DFT results

1. tetragonal ordered LiIn0.5Ga0.5Te2 in I-4: PET-OMat-S (machine-learned potential) average volume per atom 32.5 Å3/atom
2. trigonal NaBiF6 in P312: HSE06 average volume per atom 16.4 Å3/atom [experimental value: NaBiF6 (R-3): volume 16.36 Å³/atom (diffraction)]